Al$_{2}$Hf$_{3}$Pd$_{3}$ in P6$_{3}$/mcm, (0001) surface by r2SCAN -> surface energy per unit area 1.91 J/m^2
Ag$_{2}$BeO$_{4}$Si in Pca2$_{1}$ by r2SCAN -> theoretical energy band gap 1.23 eV
orthorhombic Ag$_{8}$GeS$_{6}$ by HSE06 -> volume per atom 20.6 A^3/atom [expt.: volume = 19.99 Å³/atom (diffraction)]
HgPSb in P3m1, (0001) surface by r2SCAN+rVV10 -> surface energy per unit area 0.41 J/m^2
Hf$_{2}$N$_{4}$Zr in Cmcm by r2SCAN -> enthalpy of formation -1.87 eV per atom
Zr3Nb2Ga3 in P63/mcm by r2SCAN -> K$_{0}$ 137 GPa
PtTe in R$\bar{3}$m by r2SCAN+D4 -> enthalpy of formation -0.38 eV per atom
CsWF$_{7}$ (cesium heptafluorotungstate(VI)) in Pa$\bar{3}$ by r2SCAN -> G-modulus 7 GPa, E-modulus 17 GPa
InO$_{3}$Sb in Pna2$_{1}$ by HSE06 -> theoretical smallest direct gap 3.86 eV
Al$_{2}$Te$_{6}$Zn$_{3}$ in R3 by HSE06 -> theoretical smallest direct gap 2.44 eV, theoretical band gap with SOC 2.20 eV, mass density 5.00 g/cm³, decomposition energy (negative if stable) 19 meV per atom
La2CuAl in P21/m by r2SCAN -> volume per atom 26.9 A^3/atom
Co$_{7}$Mn in Fm$\bar{3}$m, O interstitial by r2SCAN -> E$_{b}$ of one added O atom 0.84 eV, volume change on inserting one O atom 9.6 Å^3, O-induced change in net cell magnetic moment (one atom added) 0.07 Bohr magnetons
Ni$_{12}$ScSn$_{3}$ in P4/mmm, (114) surface by r2SCAN -> surface energy per unit area 1.64 J/m^2
germanium-I, substitutional Fe by the study of a defect (r2SCAN, against HSE06's band edges) -> formation energy of the defect with the Fermi level at mid-gap, under growth conditions that favour it 1.95 eV
MgO$_{8}$V$_{4}$ in Imm2 by HSE06 -> net magnetization 0.00 μB/atom
Cu$_{15}$Ni in P$\bar{6}$m2 by r2SCAN -> mass density 9.23 g/cm³, decomposition energy (negative if stable) 16 meV per atom, E$_{coh}$ 3.93 eV per atom, D(E$_{F}$) 0.37 per eV per atom